PBE gives a nanosheet of In3GaSe3S (both in-plane lattice constants changed by +2.4%) a calculated direct band gap of 1.560 eV. GW (G₀W₀@PBE) predicts that SrCd3F8 (Pm-3m) has a calculated direct band gap of 6.186 eV. HSE06 gives Ge5Si3 (P3m1) a calculated direct band gap of 0.918 eV. HSE06 predicts that GaAl2P3 (P3m1) (keeping the InAl2P3 lattice) has a calculated direct band gap of 2.568 eV. As measured, AlP (zincblende, F-43m) has a smallest direct gap of 3.62 eV (298 K). PBEsol predicts that wurtzite aluminium phosphide (P63mc) has a calculated direct band gap of 2.271 eV. PBE0 predicts that BaCu2PI (I4mm) has a calculated direct band gap of 2.068 eV. HSE06@PBE predicts that InGaPAs (Pm) has a calculated direct band gap of 0.996 eV. PW91 gives GeSiO4 (Cmmm) (uniaxial strain ε = -1% along [100]) a calculated direct band gap of 3.111 eV. PBEsol predicts that Ba2Sc4HfZrO12 (Pm) has a calculated direct band gap of 3.586 eV. In experiments on unstrained GeO2 (rutile, P42/mnm), the band gap is 4.68 eV. HSE06@PBE predicts that rutile germanium oxide (uniaxial strain ε = -1.5% along [001]) has a calculated direct band gap of 3.354 eV. HSE03 predicts that a sheet of WMoTe4 has a calculated direct band gap of 1.503 eV. Experiment gives WSSe (alloy, P63/mmc) an optical gap of 1.77 eV (1 layer, micro-photoluminescence peak). MS2 predicts that WSSe (P-3m1) has a calculated direct band gap of 1.758 eV.